Simulation summary

| compound | space group | case | method | remark | result | experimental value |
|---|---|---|---|---|---|---|
| rock-salt hafnium nitride | - | - | DFT-LDA | without LO-TO splitting | highest Γ-point phonon frequency 519 cm⁻¹ | - |
| ordered ZrS<sub>0.75</sub>Se<sub>1.25</sub> | P3m1 | - | DFT (PBEsol) | - | calculated VBM–CBM gap 0.2 eV | - |
| BeMnPCl | Cm | - | DFT-LDA | - | magnetization M 0.0 μB per atom | - |
| Cu<sub>2</sub>WS<sub>2</sub>Se<sub>2</sub> | Fmm2 | under 2 GPa | GW (G0W0 from PBEsol) | - | calculated E<sub>g</sub>^dir 1.957 eV | - |
| tetragonal potassium bifluoride | - | uniaxial strain ∥ [100]: +1.5%, transverse dimensions constant | DFT (PBE) | without LO-TO splitting | highest Γ-point phonon frequency 1502 cm⁻¹ | unstrained KHF2 (I4/mcm): highest zone-centre phonon 1450 cm⁻¹ (infrared absorption between 90 and 293 K) |
| ordered Sn<sub>0.625</sub>Ge<sub>0.375</sub>O | P4mm | 50% unlike-species pairs, P4mm ordering | rVV10 | - | softest optical mode frequency at q = 0 (negative if unstable) -50.69 cm⁻¹ | - |
| silver aluminum sulfide | Pm | - | PET-MAD-S 1.6 (machine-learned potential) | - | volume 20 Å³/atom | AgAlS2 (P3m1): volume 18.14 Å³/atom (diffraction) |
| tin diselenide | Fd-3m | - | HSE06@PBE | - | calculated VBM–CBM gap 0.9 eV | SnSe2 (1T layered hexagonal (trigonal), P-3m1): band gap 1.0 eV (optical absorption) |
| Li2TaNbS6 | P4/m | at 6 GPa | RPBE+SOC | - | DOS within ~0.2 eV of E<sub>F</sub> 0.194 states/eV per atom | - |
| β-antimony telluride | - | - | PBE+D3(BJ) | - | a 15.16 angstrom; b 4.240 angstrom; cell parameter along the c axis 9.628 angstrom; ρ<sub>calc</sub> 6.743 g/cm^3; mean nearest-neighbor separation 2.896 angstrom; conventional unit cell angle β 94.64 degrees | Sb2Te3 (rhombohedral, R-3m): density 6.52 g/cm³ (298 K) |
| zirconium dibromide | - | nanosheet | GLLB-SC | - | reciprocal of the direction-averaged inverse hole effective mass 1.116 mₑ | - |
| CsCl-type SiRu | Pm-3m | at 3 GPa | DFT (PBEsol) | - | volume 12 Å³/atom | - |
| BiAlO<sub>3</sub> | R3m | - | MACE-MPA-0+D3(BJ) (machine-learned potential) | - | energy difference ΔE with respect to the R3c phase 9.02 meV atom⁻¹ | - |
| cobalt chromite | F-43m | (111) biaxial strain, ε = -0.75% | rigid-ion Morse (force field) | - | strain energy 1.245 meV atom⁻¹; average of the two in-plane principal stresses (tension taken as positive) -2.554 GPa | - |
| GaAlO3 | R32 | at 7.5 GPa | PET-OMAD-S (machine-learned potential) | - | volume 9 Å³/atom | - |
| Cu2InAlS4 | I-4 | +2% biaxial strain in the (001) plane | PET-OMat-S (machine-learned potential) | - | volume 20 Å³/atom | - |
| 1T-nickel ditelluride | - | - | r2SCAN+rVV10 | - | DOS within ~0.2 eV of E<sub>F</sub> 0.500 states/eV per atom; average Fermi velocity 6.222 10⁵ m/s | - |
| Ga2AlInN3P | Pm, no. 6 | - | RPBE | - | formation enthalpy -0.2 eV atom⁻¹ | - |
| In<sub>3</sub>NAsSb | P3m1 | (0001) biaxial strain, ε = +0.8% | DFT (PBEsol) | - | a 4.138 angstrom; cell parameter along the c axis 20.75 angstrom; ρ<sub>calc</sub> 5.989 g/cm^3; mean nearest-neighbor separation 2.450 angstrom; shortest Sb–X distance (X in the first shell) 2.731 angstrom; longest Sb–neighbour distance in the first coordination sphere 2.892 angstrom | - |
| ordered Cu<sub>3</sub>Sn<sub>0.5</sub>Ge<sub>0.5</sub> | Pmm2 | +1% strain applied along the [001] axis | DFT (PBE) | - | a 4.273 angstrom; b 5.509 angstrom; cell parameter along the c axis 4.716 angstrom; ρ<sub>calc</sub> 8.565 g/cm^3; mean nearest-neighbor separation 2.629 angstrom; shortest Cu–X distance (X in the first shell) 2.606 angstrom | - |
| Ti<sub>2</sub>VCN<sub>2</sub> | C2/m | C2/m configuration | PET-MAD-S 1.6 (machine-learned potential) | - | formation enthalpy -1.5 eV atom⁻¹ | - |
| Ag4PdNiSn2 | Pm | - | DFT (PBEsol) | - | calculated VBM–CBM gap 0.0 eV | - |
| tantalum digermanide | P6<sub>2</sub>22 | - | PET-OMat-S (machine-learned potential) | - | formation enthalpy -0.2 eV atom⁻¹ | - |
| ordered Mg<sub>0.75</sub>Zn<sub>0.25</sub>O | P4/mmm | uniaxial strain ∥ [001]: -3.6%, transverse dimensions constant | PBE+D2 | - | calculated VBM–CBM gap 2.8 eV | - |